DFT results

1. (310)-oriented tetragonal Pd₅Au₄Sn surface [P4/m]: r2SCAN work function 5.03 eV
2. tetragonal ScHfN₂ [P4/nmm]: r2SCAN shear modulus 177 GPa, Young's modulus 429 GPa
3. (111)-oriented cubic Zr₃Sn surface [Pm3̄m]: r2SCAN surface energy 1.45 J/m2
4. monoclinic ZrSnO₃ [P2₁/c]: HSE06 calculated least direct gap 3.15 eV, calculated band gap with spin-orbit coupling 3.00 eV, density 6.02 g/cm³, energy above competing phases 44 meV/atom
5. (011̄5)-oriented rhombohedral Zr₂TiVN₄ surface [R3̄m]: r2SCAN surface energy 1.88 J/m2
6. cubic MgCd₃Te₄ [P4̄3m]: HSE06 formation energy -0.70 eV/atom
7. monoclinic Zr₄Ti₂SnTcSe₁₆ [C2/m]: r2SCAN+rVV10 (remark: the magnetic order is undecided) largest atomic moment 2.03 μB, magnetisation 0.06 T, lead of parallel spins over the best other order -11 meV per magnetic atom
8. tetragonal MgBe₄O₅ [I4̄]: r2SCAN+rVV10 volume 7.7 Å³/atom
9. Y3BiN2 [I4/mmm]: HSE06 calculated band gap 0.00 eV
10. rhombohedral LiMgAl₄V₆O₁₆ [R3m]: r2SCAN volume 9.9 Å³/atom
11. tetragonal ZnBeSe₂ [P4̄m2]: HSE06 calculated least direct gap 3.57 eV, calculated band gap with spin-orbit coupling 3.40 eV
12. orthorhombic HfPbBi [Fddd]: r2SCAN density 12.39 g/cm³, energy above competing phases 69 meV/atom, cohesive energy 3.92 eV/atom, states at Fermi level 0.47 per eV per atom
13. orthorhombic Ba₃Sb₂O [Pbam]: r2SCAN+rVV10 bulk modulus 35 GPa
14. cubic VFe₃Co₄ [Im3̄m]: r2SCAN density 8.13 g/cm³, energy above competing phases 69 meV/atom, cohesive energy 4.83 eV/atom, states at Fermi level 0.50 per eV per atom
15. rhombohedral Rh₂CuGa₄ [R3m]: r2SCAN formation energy -0.47 eV/atom
16. monoclinic ZnHfN₂ [Pm]: r2SCAN net magnetic moment 0.00 μB/atom
17. orthorhombic GaAl₂Sb₃ [Imm2]: r2SCAN+rVV10 shear modulus 33 GPa, Young's modulus 83 GPa
18. (101̄)-oriented monoclinic Na₂SnSe₂S surface [C2/m]: r2SCAN surface energy 0.30 J/m2
19. monoclinic C₃H₁₀PO₃N [P2₁]: r2SCAN electronic permittivity by r2SCAN 2.45
20. (110)-oriented tetragonal LaAgAl₃ surface [I4mm]: r2SCAN work function 3.86 eV
21. rhombohedral Sr₃BeO₄ [R3̄c]: r2SCAN+rVV10 formation energy -3.04 eV/atom
22. monoclinic RbNaCaLu₄O₈ [P2/c]: HSE06 calculated band gap 5.44 eV
23. (211)-oriented chalcopyrite ZGP surface [I4̄2d]: r2SCAN+rVV10 surface energy 1.12 J/m2
24. CaLu2ZrS6 [C2/m]: r2SCAN+rVV10 formation energy -2.21 eV/atom
25. CaAg4PbBi2Cr16O56 [I4]: r2SCAN formation energy -1.63 eV/atom
26. NbSb3O8 [P-1]: r2SCAN volume 13.5 Å³/atom
27. cubic Sc₃₂RuBi₁₅Sb₁₆ [Pm3̄m]: r2SCAN+rVV10 shear modulus 38 GPa, Young's modulus 96 GPa
28. orthorhombic NaV₂O₅ [Pmmn]: r2SCAN shear modulus 39 GPa, Young's modulus 95 GPa
29. (123̄2)-oriented rhombohedral CaYZn₁₇ surface [R3m]: r2SCAN surface energy 1.17 J/m2
30. trigonal MgCr₂N₃ [P3̄m1]: r2SCAN volume 9.0 Å³/atom
31. wolframite-type ScNbO4 [P2/c]: HSE06 calculated least direct gap 5.20 eV, calculated band gap with spin-orbit coupling 5.14 eV; vs experiment: band gap = 4.8 eV (monoclinic wolframite-type, powder, UV-vis diffuse reflectance)
32. tetragonal SnGe₂₅Si₁₄ [P4̄]: r2SCAN formation energy 0.02 eV/atom